Computed values

Formula, Space group, System, Method, Remark, Result, expt.
HfGeO4, I41/a, -3% biaxial strain in the (001) plane, rev-vdW-DF2, -, effective mass of electrons 0.72 m0, -
Li3N, P6/mmm, -, r²SCAN, -, calculated lowest direct bandgap 1.613 eV, -
TiMoCN, Cm, -2.4% biaxial strain in the (001) plane, PBEsol, -, a-axis lattice constant 4.973 Å; lattice parameter b 8.639 Å; c-axis lattice parameter 5.716 Å; density 6.890 g cm⁻³; mean nearest-neighbour (NN) spacing 2.000 Å; shortest C–neighbor distance in the first coordination shell 1.965 Å, -
AuZnGa, F-43m, -, MACE-MPA-0 (machine-learned potential), -, volume 19.3 Å3/atom, -
Hf4ZrTiSi2O16, P-4m2, -, PET-OMat-S (machine-learned potential), -, lowest zone-centre optic mode frequency (negative when imaginary) 61.65 cm^-1, -
MgZn, P-6m2, "+1.5% biaxial strain in the (0001) plane, other dimensions held", LDA, -, mean nearest-neighbour (NN) spacing 2.804 Å; shortest Zn–neighbor distance in the first coordination shell 2.804 Å; maximum first-shell bond length around zinc 3.043 Å, -
Mn2SnTiO6, R3, -, SevenNet-l3i5 (machine-learned potential), without LO-TO splitting, highest phonon wavenumber at q = 0 (without LO–TO splitting) 619 cm^-1, -
PbGeTi2O6, I4mm, -2% biaxial strain in the (001) plane, PBE+rVV10L, doubtful, effective mass of electrons 1.29 m0, -
NbMo2N3, P-6m2, +0.5% biaxial strain in the (10-10) plane, r²SCAN, -, volume 10.3 Å3/atom, -
TaRu2Ag, Fm-3m, -, RPBE, -, formation energy from the elements 0.15 eV/atom, -
InBNAs, P3m1, on the lattice of GaBNAs, rev-vdW-DF2, -, density of states N(E) averaged over approximately EF ± 0.4 eV 0.269 states/eV per atom, -
TaNbC2, P4/mmm, -0.75% uniaxial strain along [110], r²SCAN, -, volume 11.2 Å3/atom, -
cubic perovskite BaVO3, -, -, PW91, -, magnetic moment 0.07 Bohr magnetons per atom, -
Na3YF6, Fm-3m, -, SCAN, doubtful, hole conductivity effective mass (directional harmonic mean) 4.634 m0, -
Cd6Se5Te, Cm, +1.5% biaxial strain in the (010) plane, MACE-MPA-0 (machine-learned potential), -, volume 31.8 Å3/atom, -
EuBi3, P4/mmm, on the lattice of EuSn3, r²SCAN, -, magnetic moment 0.00 Bohr magnetons per atom, -
NiCO3, R-3c, -, r²SCAN, not the ground state, volume 8.9 Å3/atom, volume = 8.98 Å³/atom (diffraction)
In7As6Sb, I-4m2, -, r²SCAN, -, calculated energy band gap 0.00 eV, -
YAlGa, Cmcm, -, SevenNet-l3i5 (machine-learned potential), -, volume 20.9 Å3/atom, -
Fe2Ge3, P-4c2, on the lattice of Ru2Ge3, TASK, -, calculated energy band gap 0.00 eV, -
GeCSe4, C2/m, at 1.5 GPa, r²SCAN, -, calculated lowest direct bandgap 0.467 eV, -
TiMo3N4, P2/m, +0.8% biaxial strain in the (001) plane, optB88-vdW, -, density of states N(E) averaged over approximately EF ± 0.2 eV 0.440 states/eV per atom, -
AgScO2, R3m, -, MACE-MPA-0 (machine-learned potential), -, volume 13.7 Å3/atom, -
CuSnO2, P4mm, -, LDA, -, B0 47 GPa, -
ScInAl2N4, P4/mmm, -, r²SCAN, -, volume 10.4 Å3/atom, -
Na7MnAs4, P-42m, at 1 GPa, PBE, -, a-axis lattice constant 6.763 Å; c-axis lattice parameter 6.844 Å; density 2.735 g cm⁻³; mean nearest-neighbour (NN) spacing 2.706 Å; avg. 1NN shell distance (Na site) 3.210 Å, -
Ag2CoSnO4, C2/m, spins ferromagnetic, LDA, doubtful, density of states N(E) averaged over approximately EF ± 0.4 eV 0.519 states/eV per atom; degree of spin polarisation around EF -79.10 %, -
CaF2, Fm-3m, +6.75% shear strain between [001] and [110], PBEsol, -, low-frequency dielectric constant 8.2, "unstrained CaF2 (fluorite, Fm-3m): static permittivity = 6.81 (at 1 MHz)"
La2SbBi, R-3m, -, PBEsol, -, formation energy from the elements -1.16 eV/atom, -
PbHgS2, P3m1, -, LDA, -, effective mass of electrons 0.32 m0, -
HfZrTi2Si4, Pm, -, PET-OMat-S (machine-learned potential), -, lowest zone-centre optic mode frequency (negative when imaginary) 134.0 cm^-1, -
CuGaSeTe, I212121, +2% biaxial strain in the (001) plane, revPBE, -, volume 27.0 Å3/atom, -